Simulation summary

Within HSE06, ordered In₀.₃₇₅Ga₀.₁₂₅Al₀.₅N (P4̄, no. 81) is found to have a computed largest energy gap near the Fermi level of 2.883 eV and a computed HOMO-LUMO gap of 2.883 eV.

Within HSE06+D3, Te at the S position (Te_{S}) (site 1 of 4) in SbS₂ (C2/m, no. 12) (Te doping level: 4.17%) is found to have a computed largest energy gap near the Fermi level of 1.704 eV and a computed HOMO-LUMO gap of 1.704 eV.

A neutral native S interstitial (Sᵢ) in Sn₃Ge₃STe₅ (P1, no. 1) (periodic cell with 24 atoms) was studied in HSE06, where its computed largest energy gap near the Fermi level equals 0.296 eV and its computed HOMO-LUMO gap equals 0.296 eV.

Within HSEsol, a free-standing 2D crystal of W₂MoS₄Te₂ is found to have a computed largest energy gap near the Fermi level of 1.813 eV and a computed HOMO-LUMO gap of 1.813 eV.

Bi at the Se position (Bi_{Se}) in B3 BeSe (on 1 of 27 sublattice sites) was studied in LDA, where its computed largest energy gap near the Fermi level equals 1.604 eV and its computed HOMO-LUMO gap equals 0.000 eV. In the lab, undoped BeSe (F-43m) shows a band gap of 4.2 eV.

Ba₂BiTaO₆ (C2/m, no. 12) was studied in AM05, where its computed largest energy gap near the Fermi level equals 2.388 eV and its computed HOMO-LUMO gap equals 2.388 eV. Measurements on Ba2BiTaO6 (R-3) find a band gap of 3.2 eV (film, 40 nm, optical absorption).

Within HSE12+SOC, ordered In₀.₇₅Ga₀.₂₅P₀.₅Sb₀.₅ (P1, no. 1) is found to have a computed largest energy gap near the Fermi level of 0.464 eV and a computed HOMO-LUMO gap of 0.464 eV.

Within HSE06, P at the S position (P_{S}) in Ag₂MnGeS₄ (I4̄, no. 82) (on 1 of 16 sublattice sites) is found to have a computed largest energy gap near the Fermi level of 1.152 eV, a computed HOMO-LUMO gap of 0.508 eV, a total spin moment per cell of 1 Bohr magnetons and a largest on-site spin moment of 4.437 Bohr magnetons.